At the r2SCAN+rVV10 level, hexagonal CdH2O2 shows an elastic modulus C13 of 31.28 GPa, an elastic modulus C33 of 67.61 GPa, an elastic modulus C44 of 22.67 GPa and a ν_VRH of 0.298. At the DFT (PBE) level, Ir2Mn2SiSn (#31) shows a d_max from Sn to its first coordination shell of 2.900 Å. At the DFT (PBE) level, KNi4Pb2 (#140) shows a largest on-site spin moment of 0.000 μB. At the WC level, Au (Fm-3m) shows an electronic DOS in a window of about ±0.2 eV centered on the Fermi energy of 0.297 states/eV per atom and an avg. Fermi velocity v_F of 13.10 10⁵ m/s. At the r2SCAN meta-GGA level, Mo3ReS8 (#25) shows an electronic DOS in a window of about ±0.4 eV centered on the Fermi energy of 0.228 states/eV per atom. According to DFT (PBE), Cu2InO4Sc (#164) (remark: doubtful) has a m_h* (harmonic average over directions) of 1.995 m_e. At the DFT-LDA level, N6Nb4VZr (#156) (under 12 GPa pressure) shows an electronic DOS in a window of about ±0.4 eV centered on the Fermi energy of 0.513 states/eV per atom. In the lab, unstrained AlCu (C2/m) shows a volume of 14.03 Å³/atom (diffraction). At the AM05 level, AlCu (#187) (-1% axial strain in the [1-100] direction) shows a cell volume per atom of 13 Å3/atom. According to DFT (PBE), In2LiRh (#225) has a cell volume per atom of 17 Å3/atom. At the MACE-MPA-0 (machine-learned potential) level, HfN2W (#187) shows a lowest zone-center optical phonon frequency (negative if imaginary) of 87.20 1/cm. In experiments on RuZr (Pm-3m), the volume is 17.16 Å³/atom (diffraction). According to DFT (PBE), B2 RuZr has a cell volume per atom of 17 Å3/atom. At the DFT (PBEsol) level, Ge4TeSe3 (R3m) (+3.6% uniaxial strain along [0001]) (remark: doubtful) shows an energy difference ΔE with respect to the unstrained lattice of 3.611 meV per atom. At the DFT (PBEsol) level, RuCoNi (I4mm) shows a cell volume per atom of 11 Å3/atom. According to LDA+U, FeO6Sb2Ti (#25) (remark: not the ground state) has a calculated E_gap of 0.0 eV. According to DFT (PBE), a 2D form of Te2W has an EA of 3.6 eV. According to HSE06 hybrid DFT, GaAl7As8 (P-4m2) (+3% biaxial strain in the (001) plane) has a calculated direct gap E_g,dir of 1.786 eV. Experiment gives Cs2O (R-3m) a volume of 33.10 Å³/atom (diffraction). At the DFT (PBEsol) level, Cs2O (Pnma) shows a cell volume per atom of 30 Å3/atom. According to DFT (PBEsol), C2HfSi (#186) has an E_f of -0.1 eV per atom. According to MACE-MPA-0 (machine-learned potential), ordered Cd0.5Zn0.5O (#156) has a ΔE relative to Pmc21 of 33.66 meV per atom. According to DFT (PBEsol), ordered Si2.5Ge0.5N4 (#9) ([001]–[010] shear strain: +2.25%) (remark: doubtful) has a m_h* (harmonic average over directions) of 1.368 m_e. According to PBE+D3(BJ), β-BiI (C2/m) (+1.5% biaxial strain in the (001) plane) (remark: doubtful) has a m_h* (harmonic average over directions) of 0.569 m_e. According to DFT (PBEsol), Pb2GeSTe2 (P3m1) has a cell volume per atom of 28 Å3/atom. At the SevenNet-0 (machine-learned potential) level, CuO3Zn2 (#156) shows an elastic modulus C44 of 25.48 GPa. Experimentally, MoN (P63mc) has a = 5.725, c = 5.608 Å (hexagonal, superstructure cell with doubled axes). Experimentally, MoN (hexagonal) has a density of 9.18 g/cm³ (theoretical (full) density). According to r2SCAN+D3(BJ), δ-MoN (#186) has a calculated density of 9.147 g/cc, an average distance from each atom to its closest neighbor of 2.140 Å, a lattice constant a of 5.719 Å, a lattice constant c of 5.638 Å and a d_min(Mo–any atom) of 2.127 Å. At the PET-OMAD-S (machine-learned potential) level, ordered NbAs0.5P0.5 (#8) shows a cell volume per atom of 16 Å3/atom. At the DFT (PBEsol) level, BaO6SrZr2 (#225) (lattice fixed to that of BaSrTi2O6) shows a m_h* (harmonic average over directions) of 0.569 m_e. At the PET-MAD-S 1.6 (machine-learned potential) level, ordered Si0.875Ge0.125 (#215) shows a cell volume per atom of 20 Å3/atom. At the DFT (PBE) level, CaGaGeH (#156) (biaxially strained by +2% in the (0001) plane) shows a m_h* (harmonic average over directions) of 0.116 m_e, an energy difference ΔE with respect to the unstrained lattice of 6.574 meV per atom and an average in-plane stress (tensile positive) of 2.902 GPa. At the vdW-DF level, CoCu3Ti2W2 (#107) shows an E_f of 0.1 eV per atom. At the DFT (PBEsol) level, AlPbZr4 (#187) shows an electronic DOS in a window of about ±0.2 eV centered on the Fermi energy of 0.831 states/eV per atom. According to SevenNet-l3i5 (machine-learned potential), AlFe2V (#225) (biaxially strained by -2% in the (110) plane) has a cell volume per atom of 11 Å3/atom. According to WC, GeBi2Se2Te2 (Imm2) has an E_f of -0.1 eV per atom.